Simulation summary

HgSnSb2Te5 (space group P3m1, trigonal) by rev-vdW-DF2 -> volume 31.4 Å3/atom
RuCo3Si8 (space group R-3m), at 7.5 GPa by SevenNet-0 (machine-learned potential) -> volume 12.9 Å3/atom
TiMo4Cr3N8 (space group P3m1), at 8 GPa by MACE-MPA-0 (machine-learned potential) -> volume 9.2 Å3/atom
CaZn2Cu3 (space group Cmmm, orthorhombic), uniaxial strain ε = -3% along [100] by PW91 -> volume 16.0 Å3/atom
MgZn2O3 (space group Cm, monoclinic), Cm ordering, 39% unlike pairs by PBEsol -> volume 11.9 Å3/atom
SnSi5C6 (space group P31m, trigonal) by PBE -> volume 11.3 Å3/atom
TiV2 (space group Fd-3m, cubic), uniaxial strain ε = +0.75% along [111] by MEAM (force field) -> volume 15.0 Å3/atom
Zn3Se2Te (space group P63mc) by PET-OMAD-S+D3(BJ) (machine-learned potential) -> volume 23.4 Å3/atom
hexagonal zinc selenide, +3% isotropic strain within the (0001) plane by PET-MAD-S 1.6 (machine-learned potential) -> volume 23.8 Å3/atom [lab value: unstrained ZnSe (P63mc): volume 22.39 Å³/atom (diffraction)]
C15 TaV2 (space group Fd-3m, cubic), -3% isotropic strain within the (001) plane by SevenNet-0 (machine-learned potential) -> volume 14.9 Å3/atom [lab value: unstrained TaV2 (Fd-3m): volume 15.29 Å³/atom (diffraction)]
Pb2ZrGeO6 (space group Amm2), -3.6% biaxial strain in the (100) plane by PBEsol -> volume 12.9 Å3/atom
ScGa2AlO6 (space group Cm, monoclinic), +1.5% isotropic strain within the (001) plane by MACE-MPA-0 (machine-learned potential) -> volume 11.4 Å3/atom
lanthana (space group P-3m1, trigonal), +2.4% isotropic strain within the (10-10) plane by LDA -> volume 15.9 Å3/atom [lab value: unstrained La2O3 (Ia-3): volume 18.62 Å³/atom (diffraction)]
PtNiSi (space group F-43m, cubic) by PBE -> volume 14.2 Å3/atom
cubic LAO (space group Pm-3m, cubic), uniaxial strain ε = -3% along [001] by PBEsol+D4 -> volume 10.5 Å3/atom [lab value: unstrained LaAlO3 (Pm-3m): volume 11.08 Å³/atom (diffraction)]
MgZnSnSe4 (space group I-4) by PET-MAD-S 1.6 (machine-learned potential) -> volume 27.2 Å3/atom